compound & symmetry & measured & theory & bulk modulus K [GPa] \\
\hline
Hf$_{3}$AsN$_{3}$ & C2/m, #12 & - & r2SCAN & 163 \\
LaCeO$_{2}$ & R-3m, #166 & - & r2SCAN & 130 \\
zinc sulfide & P4$_{2}$/mnm, #136 & ZnS (F-43m): bulk modulus = 77.1 GPa & r2SCAN & 71 \\
LaY$_{12}$Zr$_{2}$MoO$_{24}$ & R-3, #148 & - & r2SCAN & 149 \\
Ba$_{7}$LaZn$_{4}$W$_{4}$O$_{24}$ & P-43m, #215 & - & r2SCAN & 143 \\
Ta$_{2}$OsHg & P4/nmm, #129 & - & r2SCAN & 177 \\
V$_{16}$AlSi$_{14}$As$_{17}$ & Cmm2, #35 & - & r2SCAN & 155 \\
ScBe$_{4}$C$_{2}$N & R3m, #160 & - & r2SCAN & 202 \\
HfTaN3 & Pnma & - & r2SCAN & 293 \\
Mg$_{2}$FeIr$_{2}$ & C2/m, #12 & - & r2SCAN & 146 \\
tetragonal sodium thioantimonate & - & - & r²SCAN+rVV10 & 26 \\
cobalt monogermanide & P-62m, #189 & - & r2SCAN & 176 \\
CsLu$_{2}$Zr$_{2}$N$_{5}$ & R-3m, #166 & - & r2SCAN & 148 \\
Ag$_{2}$CdSiTeSe$_{3}$ & Cm, #8 & - & r²SCAN+rVV10 & 48 \\
Tl2In3Re5O20 & C2/c & - & r2SCAN & 21 \\
Li2MgMnSc2O6 & Fddd & - & r²SCAN+U & 140 \\
SrPa$_{2}$O$_{6}$ & P-31m, #162 & - & r2SCAN & 83 \\
M-yttrium niobate & - & - & LDA & 170 \\
Ga2Mo3O12 & R-3 & - & r2SCAN & 24 \\
CoRh$_{4}$Cd$_{2}$SiB$_{2}$ & P4/mbm, #127 & - & r2SCAN & 218 \\
ordered Hg$_{0.8}$Zn$_{0.2}$Te & R3m, #160 & - & r²SCAN+rVV10 & 44 \\
titanium aluminum carbide 312 MAX phase & - & bulk modulus = 165 GPa (sound velocities) & r2SCAN & 169 \\
Li2MgPtTi2O8 & P43212 & - & r2SCAN & 117 \\
ZrTc$_{4}$Ge$_{2}$ & Cmmm, #65 & - & r2SCAN & 200 \\
stannite-type Ag$_{2}$ZnGeSe$_{4}$ & - & - & r²SCAN+rVV10 & 59 \\
lithium orthovanadate & P-43m, #215 & - & r²SCAN+rVV10 & 75 \\
Zn$_{2}$Sc$_{2}$O$_{5}$ & R3m, #160 & - & r2SCAN & 161 \\
TaFeGe & Pnma & - & r2SCAN & 185 \\
Ca$_{3}$Nb$_{4}$O$_{12}$Cl$_{2}$ & C2/c, #15 & - & r2SCAN & 71 \\
Ru$_{3}$Ge$_{4}$As$_{3}$ & Im-3m, #229 & - & r²SCAN+rVV10 & 164 \\
Se$_{7}$S$_{2}$ & C2, #5 & - & r²SCAN+rVV10 & 20 \\
Ca2GdTaO6 & P21 & - & r2SCAN & 142 \\